Computed values

Compound & Space group & Case & Method & Remark & Result & expt. \\
\hline
tetragonal RbCuO & #139 & Cd-on-Cu substitution, 1 in 12 & DFT-r2SCAN & - & net spin magnetisation per cell 1 μ_B; largest local magnetic moment (spin contribution) 0.131 μ_B & - \\
hexagonal Hf4ZnC2Sb & #187 & neutral vacancy on the Hf sublattice (site 2 of 2), 32-atom cell, from the pure elements & SG4 & doubtful: it includes the strain energy of another functional's geometry & E_f 5.03 eV & - \\
tetragonal Nb4FeP & #124 & - & DFT-PBEsol & - & N(E) within ~0.4 eV of EF 0.976 states/eV per atom & - \\
tetragonal CrCuAl & #129 & (101) slab, 8.3 Å film & r2SCAN+rVV10 & - & N(E) within ~0.2 eV of EF 0.590 states/eV per atom & - \\
orthorhombic In4GeS3 & #59 & (100) slab, 8.3 Å film & DFT-PBEsol & - & N(E) within ~0.2 eV of EF 0.505 states/eV per atom & - \\
orthorhombic Cu2SiS3 & #43 & (010) slab, 11.0 Å film & HSE12s & - & electron affinity (EA) 4.00 eV & - \\
Nb3WS8 & Cm & - & r2SCAN-L & - & N(E) within ~0.4 eV of EF 0.564 states/eV per atom & - \\
LiNbO3-type LiTaO3 & - & Cd-on-Ta substitution, 1 in 8 & DFT-r2SCAN & - & lattice parameter along the a axis 5.149 Å; length of lattice vector c 13.93 Å; mean dopant-site bond length (CN = 6) 2.134 Å; change in cell volume per atom 1.394 % & - \\
trigonal InGa2N2As & #156 & - & DFT-r2SCAN & - & lattice parameter along the a axis 3.567 Å; length of lattice vector c 8.851 Å & - \\
monoclinic ScIn3Ga4N8 & #6 & As-on-N substitution (site 8 of 8), 1 in 16 & SevenNet-l3i5 (machine-learned potential) & - & ΔE_sub 1.55 eV & - \\
tetragonal Y2Ir4GeSi3 & #115 & neutral vacancy on the Ir sublattice (site 1 of 3), 30-atom cell & DFT-HSE06 & - & N(E) within ~0.4 eV of EF 0.396 states/eV per atom & - \\
In5GaN6 & P2 & neutral N vacancy (next to 4 In), 24-atom cell & DFT-r2SCAN & - & mean outward displacement of first-shell atoms from the defect site -0.045 Å; largest host-atom relaxation distance 0.074 Å & - \\
orthorhombic Cd2HgS2Se & #36 & (100) slab, 6.3 Å film & DFT-HSE06 & - & electron affinity (EA) 3.92 eV & - \\
Ba2Ag & P31m & neutral Ba vacancy (11-fold site), 27-atom cell, Ba-rich & DFT (LDA) & doubtful: it includes the strain energy of another functional's geometry & E_f 1.55 eV & - \\
Ni2V2O7 & C2/c & - & DFT-PBEsol & not the ground state & mean atomic volume 12.8 Å^3/atom & Ni2V2O7 (P21/c): volume 11.33 Å³/atom (diffraction) \\
rhombohedral Co2NiAl5 & #166 & Hg-on-Al substitution (site 3 of 3), 20% Hg & DFT-r2SCAN & - & lattice parameter along the a axis 2.749 Å; length of lattice vector c 55.79 Å; mean dopant-site bond length (CN = 12) 3.117 Å; change in cell volume per atom 10.86 % & - \\
rhombohedral Hf4C3 & #166 & (11-20) slab, 6.5 Å film & r2SCAN+SOC & - & N(E) within ~0.2 eV of EF 0.472 states/eV per atom & - \\
triclinic CaCO3 & #2 & (001) slab, 12.5 Å film & r2SCAN+rVV10 & - & electron affinity (EA) 1.03 eV & - \\
monoclinic Sn3Ge4Se2Te5 & #8 & Ga-on-Sn substitution (site 2 of 3), 1 in 9 & optB88-vdW & doubtful: it includes the strain energy of another functional's geometry & ΔE_sub 0.23 eV & - \\
RbK3Na2As2 & P3m1 & (11-20) surface, 8.0 Å film & DFT-r2SCAN & - & E_vac − E_VBM 2.43 eV & - \\
triclinic Y2Pt2Sn3 & #2 & - & DFT-r2SCAN & - & lattice parameter along the a axis 4.247 Å; b lattice parameter 5.754 Å; length of lattice vector c 7.443 Å; density 9.753 g/cc; average distance from each atom to its closest neighbor 2.822 Å; mean Sn–neighbor distance (6 nearest neighbors) 2.943 Å & - \\
orthorhombic Sc2Se2Te & #71 & - & HISS & - & bulk modulus B0 49 GPa & - \\
U2Ni2Sn & P4/mbm & (100) surface, 10.0 Å film & DFT-PBEsol & - & surface energy per unit area 1.84 J m⁻² & - \\
Sn4S3Se2Te3 & P3m1 & - & r2SCAN+D3(BJ) & - & lattice parameter along the a axis 3.864 Å; length of lattice vector c 25.21 Å & - \\